DFT results

trigonal CoPdNi₂ (P3m1, No. 156) by MACE-MPA-0 (machine-learned potential) -> elastic constant C44 68.22 GPa, Poisson's ratio (Hill average) 0.316, longitudinal speed of sound in a polycrystal 5.618 km/s, transverse speed of sound in a polycrystal 2.912 km/s, elastic Debye temperature 421.0 K
tetragonal Rb₂TeBr₄I₂ (I4/m, No. 87) by PET-MAD-S 1.6 (machine-learned potential) -> elastic constant C44 4.95 GPa, Poisson's ratio (Hill average) 0.304, longitudinal speed of sound in a polycrystal 2.089 km/s, transverse speed of sound in a polycrystal 1.109 km/s, elastic Debye temperature 109.0 K
BeTl2GeTe4 (I-42m) by PBEsol -> elastic constant C44 16.56 GPa, Poisson's ratio (Hill average) 0.280, longitudinal speed of sound in a polycrystal 2.639 km/s, transverse speed of sound in a polycrystal 1.460 km/s, elastic Debye temperature 158.8 K, hole mass (harmonic mean over directions) 0.556 m_e
rhombohedral RbLuPo₂ (R3̄m, No. 166) by r2SCAN -> elastic constant C44 18.44 GPa, Poisson's ratio (Hill average) 0.242, longitudinal speed of sound in a polycrystal 2.633 km/s, transverse speed of sound in a polycrystal 1.536 km/s, elastic Debye temperature 149.6 K
BaMg2Ag4Zn (R-3m) by PET-OMAD-S (machine-learned potential) -> elastic constant C44 11.21 GPa, Poisson's ratio (Hill average) 0.377, longitudinal speed of sound in a polycrystal 3.098 km/s, transverse speed of sound in a polycrystal 1.378 km/s, elastic Debye temperature 165.8 K
NiCu2Al (R3m) by EAM (force field) (remark: doubtful: it relaxed to a cell whose proportions differ from the given one's by over 8%) -> elastic constant C44 21.99 GPa, Poisson's ratio (Hill average) 0.344, longitudinal speed of sound in a polycrystal 4.050 km/s, transverse speed of sound in a polycrystal 1.978 km/s, elastic Debye temperature 283.0 K
BaSrSe2O8 (R-3) by SevenNet-0 (machine-learned potential) -> elastic constant C44 24.64 GPa, Poisson's ratio (Hill average) 0.322
Sc4GeN3 (P63/mmc) by PET-OMat-S (machine-learned potential) -> elastic constant C44 101.2 GPa, Poisson's ratio (Hill average) 0.204
tetragonal La₂RhNiB₂N₂ (P4̄m2, No. 115) by MACE-MPA-0 (machine-learned potential) -> elastic constant C44 51.79 GPa, Poisson's ratio (Hill average) 0.302
rhombohedral Ta₂Nb₄Al₇ (R3̄m, No. 166) by SevenNet-l3i5 (machine-learned potential) -> elastic constant C44 47.86 GPa, highest zone-centre vibration of the computed cell 584.2 cm⁻¹, energy of mixing from Ta6Al7 and Nb6Al7 in the R-3m structure -8.345 meV/atom, Poisson's ratio (Hill average) 0.334, longitudinal speed of sound in a polycrystal 5.772 km/s, transverse speed of sound in a polycrystal 2.882 km/s
tetragonal Li₄NpO₅ (I4/m, No. 87) by MACE-MPA-0 (machine-learned potential) -> elastic constant C44 66.73 GPa, Poisson's ratio (Hill average) 0.225, longitudinal speed of sound in a polycrystal 5.217 km/s, transverse speed of sound in a polycrystal 3.106 km/s, elastic Debye temperature 471.5 K
tetragonal Ta₃Mo₄Cr (P4/mmm, No. 123) by SevenNet-0 (machine-learned potential) -> elastic constant C44 40.72 GPa, Poisson's ratio (Hill average) 0.416, longitudinal speed of sound in a polycrystal 4.713 km/s, transverse speed of sound in a polycrystal 1.783 km/s, elastic Debye temperature 237.5 K
Hf6GaBi2 (P-62m) by PET-OMAD-S (machine-learned potential) -> elastic constant C44 65.03 GPa, Poisson's ratio (Hill average) 0.319, longitudinal speed of sound in a polycrystal 3.549 km/s, transverse speed of sound in a polycrystal 1.831 km/s, elastic Debye temperature 219.7 K
tetragonal Y₅Ag (P4/mmm, No. 123) by MACE-MPA-0 (machine-learned potential) -> elastic constant C44 29.53 GPa, Poisson's ratio (Hill average) 0.286, longitudinal speed of sound in a polycrystal 3.774 km/s, transverse speed of sound in a polycrystal 2.067 km/s, elastic Debye temperature 220.9 K
hexagonal SrPdIn (P6̄2m, No. 189) by PET-MAD-S 1.6 (machine-learned potential) -> elastic constant C44 33.06 GPa, Poisson's ratio (Hill average) 0.316, longitudinal speed of sound in a polycrystal 3.542 km/s, transverse speed of sound in a polycrystal 1.839 km/s, elastic Debye temperature 210.5 K
tetragonal MnPd₈ (I4/mmm, No. 139) by SevenNet-0 (machine-learned potential) -> elastic constant C44 64.84 GPa, Poisson's ratio (Hill average) 0.373, longitudinal speed of sound in a polycrystal 4.170 km/s, transverse speed of sound in a polycrystal 1.875 km/s, elastic Debye temperature 253.8 K
tetragonal TaVGe (P4/nmm, No. 129) by PET-OMat-S (machine-learned potential) -> elastic constant C44 81.38 GPa, Poisson's ratio (Hill average) 0.386
hexagonal CaPtAl (P6̄2m, No. 189) by PET-OMat-S (machine-learned potential) -> elastic constant C44 41.18 GPa, Poisson's ratio (Hill average) 0.339, longitudinal speed of sound in a polycrystal 4.156 km/s, transverse speed of sound in a polycrystal 2.054 km/s, elastic Debye temperature 252.6 K
Fe2P-type Pt₂Ge by PET-OMat-S (machine-learned potential) -> elastic constant C44 52.00 GPa, Poisson's ratio (Hill average) 0.436, longitudinal speed of sound in a polycrystal 3.619 km/s, transverse speed of sound in a polycrystal 1.218 km/s, elastic Debye temperature 164.0 K
tetragonal Ta₂RuNiSn₂ (I4̄2d, No. 122) by HSE06 -> elastic constant C44 84.09 GPa, Poisson's ratio (Hill average) 0.294, longitudinal speed of sound in a polycrystal 5.050 km/s, transverse speed of sound in a polycrystal 2.726 km/s, elastic Debye temperature 342.7 K
rhombohedral CsRb₄CuSb₂ (R3̄m, No. 166) by SevenNet-0 (machine-learned potential) -> elastic constant C44 2.13 GPa, highest zone-centre vibration of the computed cell 218.6 cm⁻¹, energy of mixing from Cs5CuSb2 and Rb5CuSb2 in the R-3m structure -7.419 meV/atom, Poisson's ratio (Hill average) 0.352, longitudinal speed of sound in a polycrystal 2.188 km/s, transverse speed of sound in a polycrystal 1.046 km/s
tetragonal CaRhPtGa₂ (P4/nmm, No. 129) by PBEsol -> elastic constant C44 27.38 GPa, Poisson's ratio (Hill average) 0.386, longitudinal speed of sound in a polycrystal 4.245 km/s, transverse speed of sound in a polycrystal 1.828 km/s, elastic Debye temperature 233.3 K
rutile TiO₂ by rigid-ion Morse (force field) -> elastic constant C44 134.8 GPa, Poisson's ratio (Hill average) 0.257; vs expt.: C44 123.8 GPa (single crystal, 300 K), Poisson's ratio 0.29 (rutile)
tetragonal RuCuAl₄ (P4/mmm, No. 123) by PET-OMAD-S (machine-learned potential) -> elastic constant C44 41.92 GPa, Poisson's ratio (Hill average) 0.334, longitudinal speed of sound in a polycrystal 5.774 km/s, transverse speed of sound in a polycrystal 2.880 km/s, elastic Debye temperature 380.6 K